Calculated properties

Compound; Space group; Case; Method; Result; experiment
AgGe3Te4; #6; -; r²SCAN+rVV10; enthalpy of formation -0.04 eV/atom; -
Ca3ZnS4; P-43m; -; Boltzmann equation in r²SCAN; "off-diagonal share of the lattice thermal conductivity at room temperature from r2SCAN Boltzmann transport 4.78 %; ratio of κ_L in the most conductive direction to that in the least conductive at room temperature (Boltzmann transport, r²SCAN) 1.00; lowest principal lattice thermal conductivity at room temperature from the phonon Boltzmann equation with r2SCAN force constants 5.53 W/(m·K); r2SCAN Boltzmann-equation mean phonon linewidth relative to frequency at room temperature 1.58 %; Tr(κ_L)/3 (r2SCAN, T = 300 K) 5.5 W/(m·K)"; -
ReCrO4; #12; -; r²SCAN+rVV10; "largest local moment 2.25 μ_B; μ_0M_s 0.00 T; Fermi-level spin polarization magnitude 0.00 %; magnetic energy difference ΔE = E_other − E_FM (lowest-energy other order) -53 meV per magnetic atom"; ordered moment 1.91 μB (for Cr, 2 K, neutron powder diffraction)
YLiTe2; #166; -; DFT-r2SCAN; cell volume per atom 29.0 A^3/atom; -
PdThY2; #62; -; DFT-r2SCAN; enthalpy of formation -0.42 eV/atom; -
ZrHf2N2; #166; -; Ziman's formula (on r²SCAN's electron-phonon coupling, with PBEsol's spin-orbit correction); temperature coefficient of the phonon-limited resistivity at room temperature (r2SCAN, with any spin-orbit correction) 0.421 % per K; -
Zr2RuGa3; Cm; (20-1) surface; DFT-r2SCAN; surface formation energy 1.37 J/m2; -
ZnHg2Te3; #9; -; DFT-HSE06; "calculated minimum direct band gap 0.58 eV; calculated E_g^SOC 0.28 eV; density 7.11 g/cc; E_compound − E_competing phases 5 meV per atom"; -
SnGa3Sr2; #156; (10-13) facet; DFT-r2SCAN; surface formation energy 0.79 J/m2; -
gamma-Ga; Cmcm; (130) surface; DFT-r2SCAN; surface formation energy 0.63 J/m2; Ga (Cmce): mean surface energy 0.77 J/m² (293 K)
Zr3HfO; #2; start: r²SCAN; G0W0@r²SCAN; "inelastic lifetime τ of 2 eV electrons in the G0W0 approximation 4.8 fs; electron IMFP at 2 eV (G0W0) 1.3 nm; hot-hole lifetime at 2 eV (G0W0) 3.1 fs; G0W0 hole inelastic mean free path at 2 eV 0.6 nm; electron IMFP at 5 eV (G0W0) 0.3 nm"; -
VCa2O3; #164; -; r²SCAN, with HSE06's ε∞; "max. Gamma-point phonon frequency (incl. LO/TO splitting) 601 cm^-1; static birefringence 0.166"; -